{"formula": "GeTi3O8", "sg": "R3m", "case": "+1.2% biaxial strain in the (0001) plane", "xc": "PBEsol", "strain perpendicular to the (0001) plane [%]": -1.459}
{"formula": "Ga7AlP3As5", "sg": "Cm", "xc": "PBE", "atomic volume [Å³ per atom]": 22.6}
{"formula": "Zn", "sg": "I-43d", "xc": "rSCAN", "density of states within about 0.2 eV of the Fermi energy [states/eV per atom]": 0.310}
{"formula": "spinel CdAl2O4", "sg": "Fd-3m", "case": "-0.8% uniaxial strain along [001]", "xc": "PBEsol", "remark": "without LO-TO splitting", "highest phonon wavenumber at q = 0 (without LO–TO splitting) [cm⁻¹]": 765}
{"formula": "WMo6CrN8", "sg": "Pm", "case": "-1% biaxial strain in the (001) plane", "xc": "LDA", "calculated bandgap energy [eV]": 0.00}
{"formula": "Si6C5Ge", "sg": "Cm", "case": "-1.5% biaxial strain in the (010) plane", "xc": "PET-OMAD-S (machine-learned potential)", "strain energy per atom [meV atom⁻¹]": 7.532, "average in-plane normal stress (+ tensile, − compressive) [GPa]": -6.945}
{"formula": "GeSb2SeTe3", "sg": "Imm2", "xc": "PET-OMAD-S (machine-learned potential)", "enthalpy of formation [eV per atom]": -0.05}
{"formula": "CrVO3", "sg": "R32", "case": "-2% biaxial strain in the (0001) plane", "xc": "PBE", "atomic volume [Å³ per atom]": 9.7}
{"formula": "ScTaPd2Si2", "sg": "R3m", "xc": "PBE", "remark": "doubtful", "hole eff. mass (directional harmonic avg.) [m₀]": 0.835}
{"formula": "Ag3Cu3Sn2", "sg": "P-6m2", "case": "+2.4% uniaxial strain along [1-100]", "xc": "MACE-MPA-0 (machine-learned potential)", "strain energy per atom [meV atom⁻¹]": 1.389, "axial stress under uniaxial loading (tensile positive) [GPa]": 1.055}
{"formula": "Cd2MgZnTe4", "sg": "Fmm2", "xc": "PBE", "atomic volume [Å³ per atom]": 34.0}
{"formula": "SnSiC2", "sg": "P63mc", "case": "-2.4% biaxial strain in the (0001) plane, other dimensions held", "xc": "PBE+D3(BJ)", "strain energy per atom [meV atom⁻¹]": 20.69, "average in-plane normal stress (+ tensile, − compressive) [GPa]": -11.04}
{"formula": "Mn2FePdNi12", "sg": "Pmmm", "xc": "LDA", "density of states within about 0.4 eV of the Fermi energy [states/eV per atom]": 1.217, "near-EF spin polarization [%]": -19.04, "maximum atom-resolved spin moment [Bohr magnetons]": 2.900}
{"formula": "NaMgF3", "sg": "Pnma", "case": "+4.5% uniaxial strain along [100], other dimensions held", "xc": "r2SCAN", "calculated bandgap energy [eV]": 7.63}
{"formula": "HfZr2TiO8", "sg": "Cm", "case": "+1.5% uniaxial strain along [100]", "xc": "PBE", "strain energy per atom [meV atom⁻¹]": 0.955, "axial stress under uniaxial loading (tensile positive) [GPa]": 1.549}
{"formula": "Li2CoMn3O8", "sg": "R3m", "case": "-1% biaxial strain in the (0001) plane", "xc": "PBEsol", "magnetization M [μB/atom]": 0.42}
{"formula": "Co4Pt3Pd", "sg": "Pmmm", "case": "at 8 GPa", "xc": "LDA", "magnetization M [μB/atom]": 1.03}
{"formula": "Mn2Fe2CoNi3", "sg": "P4mm", "xc": "PBEsol", "remark": "doubtful", "enthalpy of formation [eV per atom]": 0.01}
{"formula": "Ge2As2Te5", "sg": "P3m1", "case": "P3m1 order with 29% unlike pairs", "xc": "rev-vdW-DF2", "atomic volume [Å³ per atom]": 27.8}
{"formula": "Li3Mn3AgO6", "sg": "P1", "xc": "r2SCAN", "maximum atom-resolved spin moment [Bohr magnetons]": 4.410}
{"formula": "HfTiGe2", "sg": "Pmma", "case": "+3% biaxial strain in the (001) plane", "xc": "PET-OMAD-S (machine-learned potential)", "atomic volume [Å³ per atom]": 17.3}
{"formula": "rhombohedral LaAlO3", "case": "+2.25% uniaxial strain along [11-20]", "xc": "r2SCAN", "atomic volume [Å³ per atom]": 11.0, "experiment": "unstrained LaAlO3 (R-3c): volume 10.85 Å³/atom (diffraction)"}
{"formula": "MoSn3S8", "sg": "R-3m", "xc": "PET-MAD-S 1.6 (machine-learned potential)", "remark": "without LO-TO splitting", "highest phonon wavenumber at q = 0 (without LO–TO splitting) [cm⁻¹]": 337}
{"formula": "YAl4BN6", "sg": "P3m1", "xc": "PBE", "CBM effective mass [m₀]": 1.52}
{"formula": "ScN", "sg": "P63/mmc", "case": "+3.38% shear strain between [0001] and [1-100]", "xc": "PBE", "CBM effective mass [m₀]": 0.34}
{"formula": "MgCdSn2O6", "sg": "R3", "case": "+2% biaxial strain in the (0001) plane", "xc": "PBE", "strain perpendicular to the (0001) plane [%]": -1.587}
{"formula": "Au7Zn", "sg": "P2/m", "case": "+1.5% uniaxial strain along [010], other dimensions held", "xc": "PBEsol", "mean nearest-neighbour distance [angstrom]": 2.812, "minimum first-shell coordination distance d_min of Zn [angstrom]": 2.756, "maximum first-shell bond length around zinc [angstrom]": 2.964}
{"formula": "CdZn3S4", "sg": "P3m1", "xc": "PBEsol", "atomic volume [Å³ per atom]": 20.5}
{"formula": "cubic Rb2S", "case": "-1% biaxial strain in the (001) plane", "xc": "GW (G0W0@LDA)", "calculated bandgap energy [eV]": 3.54}
{"formula": "HfSnO4", "sg": "Cmmm", "case": "+2% biaxial strain in the (001) plane", "xc": "LDA", "strain energy per atom [meV atom⁻¹]": 10.52, "average in-plane normal stress (+ tensile, − compressive) [GPa]": 6.861}
{"formula": "BrF3", "sg": "Cmc21", "case": "+0.5% biaxial strain in the (001) plane", "xc": "r2SCAN+D3(BJ)", "hole eff. mass (directional harmonic avg.) [m₀]": 2.107}
{"formula": "Pt3PdGeSi3", "sg": "Pm", "case": "+1% biaxial strain in the (010) plane", "xc": "SCAN", "calculated bandgap energy [eV]": 0.00}